Simulation summary

ordered Sn$_{0.25}$Si$_{0.25}$Ge$_{0.5}$ in R3m, 2 GPa; DFT (r2SCAN); cell length a 4.082 angstrom; c-axis length 20.11 angstrom; calculated density 5.013 g cm⁻³; mean nearest-neighbor separation 2.439 angstrom; min. Sn–1NN distance 2.555 angstrom; maximum distance from Sn to its first-shell neighbors 2.626 angstrom
LiCaP in P4/nmm; DFT (r2SCAN); cell length a 4.145 angstrom; c-axis length 6.688 angstrom; calculated density 2.254 g cm⁻³; mean nearest-neighbor separation 2.701 angstrom
RbFeSe$_{2}$ in C2/c, +1.6% isotropic strain within the (010) plane; hybrid DFT (HSE06); cell length a 7.763 angstrom; b-axis lattice constant 12.20 angstrom; c-axis length 5.920 angstrom; calculated density 3.842 g cm⁻³; mean nearest-neighbor separation 2.708 angstrom; min. Fe–1NN distance 2.389 angstrom; vs experiment: RbFeSe2 (C2/c): a = 7.476, b = 12.1, c = 5.666 Å (295 K, powder X-ray diffraction, on the paper's own axes)
AgSc2BiSe2 in I-4m2; DFT (r2SCAN); cell length a 4.483 angstrom; c-axis length 18.22 angstrom; calculated density 5.121 g cm⁻³; mean nearest-neighbor separation 2.650 angstrom; mean separation ⟨d⟩ between bismuth and its 4 closest neighbors 2.881 angstrom
beta-gallia in C2/m, -4.5% isotropic strain within the (001) plane; DFT (r2SCAN); cell length a 11.73 angstrom; b-axis lattice constant 2.911 angstrom; c-axis length 6.031 angstrom; calculated density 6.224 g cm⁻³; mean nearest-neighbor separation 1.851 angstrom; min. Ga–1NN distance 1.823 angstrom; vs experiment: Ga2O3 (C2/m): a = 4.982, c = 13.433 Å (298 K, on the paper's own axes); unstrained Ga2O3 (β, C2/m): density 5.88 g/cm³ (X-ray density)
LiNaAl$_{2}$S$_{4}$ in I$\bar{4}$; hybrid DFT (HSE06); cell length a 5.926 angstrom; c-axis length 9.767 angstrom; calculated density 2.054 g cm⁻³; mean nearest-neighbor separation 2.345 angstrom; mean separation ⟨d⟩ between aluminum and its 4 closest neighbors 2.259 angstrom
TiPt$_{2}$S$_{5}$Se in P3m1; r2SCAN+D3(BJ); cell length a 3.525 angstrom; c-axis length 16.24 angstrom; calculated density 6.434 g cm⁻³; mean nearest-neighbor separation 2.411 angstrom
CsRbAu$_{2}$Cl$_{2}$F$_{4}$ in Cm; DFT (PBEsol) (remark: doubtful); cell length a 10.21 angstrom
PbSi5 in C2/m, -1.2% biaxial strain in the (001) plane; DFT (r2SCAN); cell length a 17.41 angstrom; b-axis lattice constant 3.949 angstrom; c-axis length 8.054 angstrom; calculated density 4.280 g cm⁻³; mean nearest-neighbor separation 2.382 angstrom; min. Pb–1NN distance 2.588 angstrom
GaAlSb2 in P3m1; hybrid DFT (HSE06); cell length a 4.341 angstrom; c-axis length 7.146 angstrom; calculated density 4.845 g cm⁻³; mean nearest-neighbor separation 2.662 angstrom; min. Al–1NN distance 2.662 angstrom; maximum distance from Al to its first-shell neighbors 2.682 angstrom
AgAlS$_{2}$ (silver aluminum disulfide) in P3m1, -0.75% isotropic strain within the (11$\bar{2}$0) plane; DFT (PBEsol); cell length a 3.481 angstrom; c-axis length 6.702 angstrom; calculated density 4.665 g cm⁻³; mean nearest-neighbor separation 2.383 angstrom; min. Ag–1NN distance 2.376 angstrom; maximum distance from Ag to its first-shell neighbors 2.649 angstrom; vs experiment: unstrained AgAlS2 (chalcopyrite, I-42d): density 3.94 g/cm³; unstrained AgAlS2 (P3m1): a = 3.5, c = 6.84 Å (diffraction)
HfAu$_{2}$In in P4/mmm; DFT (r2SCAN); cell length a 3.242 angstrom; c-axis length 7.447 angstrom; calculated density 14.57 g cm⁻³; mean nearest-neighbor separation 2.928 angstrom
GeSe2 in Fdd2; DFT (r2SCAN); cell length a 12.41 angstrom; b-axis lattice constant 23.89 angstrom; c-axis length 7.411 angstrom; calculated density 4.181 g cm⁻³; mean nearest-neighbor separation 2.367 angstrom; vs experiment: GeSe2 (layered, α-GeS2 type, P21/c): density 4.39 g/cm³
MgLa$_{2}$SnO$_{6}$ in R$\bar{3}$; DFT (r2SCAN); cell length a 5.708 angstrom; c-axis length 13.71 angstrom; calculated density 6.656 g cm⁻³; mean nearest-neighbor separation 2.120 angstrom; min. La–1NN distance 2.383 angstrom; maximum distance from La to its first-shell neighbors 2.383 angstrom
Cd$_{2}$ZnSe$_{3}$ in I$\bar{4}$m2, 1.5 GPa; DFT (r2SCAN); cell length a 4.171 angstrom; c-axis length 17.98 angstrom; calculated density 5.598 g cm⁻³; mean nearest-neighbor separation 2.542 angstrom; min. Se–1NN distance 2.462 angstrom; maximum distance from Se to its first-shell neighbors 2.626 angstrom
DyPtSb in F$\bar{4}$3m; DFT (PBEsol); cell length a 6.536 angstrom; calculated density 11.40 g cm⁻³; mean nearest-neighbor separation 2.830 angstrom; mean separation ⟨d⟩ between antimony and its 4 closest neighbors 2.830 angstrom
In$_{3}$Al$_{4}$P$_{4}$As$_{3}$ in R3m, 3 GPa; hybrid DFT (HSE06); cell length a 4.008 angstrom; c-axis length 68.96 angstrom; calculated density 4.159 g cm⁻³; mean nearest-neighbor separation 2.419 angstrom; min. P–1NN distance 2.333 angstrom; maximum distance from P to its first-shell neighbors 2.531 angstrom
Ca$_{4}$AuZn in P4/mmm; DFT (r2SCAN); cell length a 3.668 angstrom; c-axis length 13.30 angstrom; calculated density 3.924 g cm⁻³; mean nearest-neighbor separation 3.133 angstrom
stannite Cu$_{2}$ZnSiTe$_{4}$ in I$\bar{4}$2m, 3 GPa; hybrid DFT (HSE06); cell length a 5.900 angstrom; c-axis length 11.77 angstrom; calculated density 5.926 g cm⁻³; mean nearest-neighbor separation 2.533 angstrom; min. Si–1NN distance 2.513 angstrom; maximum distance from Si to its first-shell neighbors 2.513 angstrom; vs experiment: Cu2ZnSiTe4 (stannite, I-42m) at ambient pressure: density 5.77 g/cm³ (300 K, X-ray); Cu2ZnSiTe4 (tetragonal, I-42m) at ambient pressure: a = 5.98, c = 11.78 Å
Cs2PdH4 in P42/mnm; DFT (r2SCAN); cell length a 6.202 angstrom; c-axis length 8.922 angstrom; calculated density 3.641 g cm⁻³; mean nearest-neighbor separation 2.079 angstrom; mean separation ⟨d⟩ between cesium and its 8 closest neighbors 3.165 angstrom
ordered Ge$_{0.1}$Sn$_{0.9}$ in R3m, +1.5% isotropic strain within the (0001) plane; DFT (r2SCAN); cell length a 4.656 angstrom; c-axis length 55.70 angstrom; calculated density 5.434 g cm⁻³; mean nearest-neighbor separation 2.804 angstrom; min. Ge–1NN distance 2.668 angstrom; maximum distance from Ge to its first-shell neighbors 2.792 angstrom
Ga$_{2}$S$_{3}$ (digallium trisulfide) in C2/m; r2SCAN+D3(BJ); cell length a 13.39 angstrom; b-axis lattice constant 3.688 angstrom; c-axis length 9.171 angstrom; calculated density 3.485 g cm⁻³; mean nearest-neighbor separation 2.241 angstrom; lattice parameter β (conventional cell) 97.57 degrees; vs experiment: Ga2S3 (α): density 3.65 g/cm³
Bi2S3 in R-3c; DFT (r2SCAN); cell length a 7.172 angstrom; c-axis length 18.74 angstrom; calculated density 6.137 g cm⁻³; mean nearest-neighbor separation 2.800 angstrom; vs experiment: Bi2S3 (bismuthinite, stibnite type, Pnma): density 6.8081 g/cm³ (299 K, X-ray diffraction)
Ti$_{4}$Si$_{2}$CN in P$\bar{3}$m1; DFT (r2SCAN); cell length a 3.011 angstrom; c-axis length 12.79 angstrom; calculated density 4.526 g cm⁻³; mean nearest-neighbor separation 2.239 angstrom
KSrNb$_{2}$O$_{6}$ in P4/mmm; DFT (PBEsol); cell length a 5.658 angstrom; c-axis length 4.001 angstrom; calculated density 5.295 g cm⁻³; mean nearest-neighbor separation 2.163 angstrom
TiAg in Pmma, +2.4% isotropic strain within the (010) plane; DFT (r2SCAN); cell length a 4.771 angstrom; b-axis lattice constant 2.844 angstrom; c-axis length 5.192 angstrom; calculated density 7.343 g cm⁻³; mean nearest-neighbor separation 2.844 angstrom; min. Ag–1NN distance 2.844 angstrom
LaPtSbO$_{6}$ in P312, +1.6% isotropic strain within the (0001) plane; DFT (r2SCAN); cell length a 5.358 angstrom; c-axis length 5.109 angstrom; calculated density 7.213 g cm⁻³; mean nearest-neighbor separation 2.060 angstrom; min. O–1NN distance 2.009 angstrom; maximum distance from O to its first-shell neighbors 2.027 angstrom
ordered Sr$_{0.5}$Ca$_{0.5}$O in I4$_{1}$/amd, -1.5% uniaxial strain parallel to [110]; DFT (r2SCAN); cell length a 4.974 angstrom; c-axis length 9.953 angstrom; calculated density 4.309 g cm⁻³; mean nearest-neighbor separation 2.413 angstrom; min. Sr–1NN distance 2.489 angstrom; maximum distance from Sr to its first-shell neighbors 2.589 angstrom
InNbO$_{4}$ (indium orthoniobate) in P2/c, 2 GPa; hybrid DFT (HSE06); cell length a 4.831 angstrom; b-axis lattice constant 5.765 angstrom; c-axis length 5.123 angstrom; calculated density 6.326 g cm⁻³; mean nearest-neighbor separation 1.942 angstrom; min. O–1NN distance 1.870 angstrom; vs experiment: InNbO4 (P2/c): a = 4.843, b = 5.771, c = 5.149 Å (powder X-ray diffraction at ambient conditions, on the paper's own axes)
Sn2TiSe4Te2 in C2/m, at 4.5 GPa; rVV10; cell length a 13.05 angstrom; b-axis lattice constant 3.743 angstrom; c-axis length 9.494 angstrom; calculated density 6.227 g cm⁻³; mean nearest-neighbor separation 2.689 angstrom; min. Te–1NN distance 2.915 angstrom
Ti3Mn in Immm, at 3 GPa; DFT (r2SCAN); cell length a 3.028 angstrom; b-axis lattice constant 4.406 angstrom; c-axis length 8.899 angstrom; calculated density 5.553 g cm⁻³; mean nearest-neighbor separation 2.493 angstrom; min. Ti–1NN distance 2.433 angstrom
Ti$_{2}$IrAl$_{5}$ in C222; DFT (r2SCAN); cell length a 5.483 angstrom; b-axis lattice constant 8.081 angstrom; c-axis length 5.477 angstrom; calculated density 5.787 g cm⁻³; mean nearest-neighbor separation 2.718 angstrom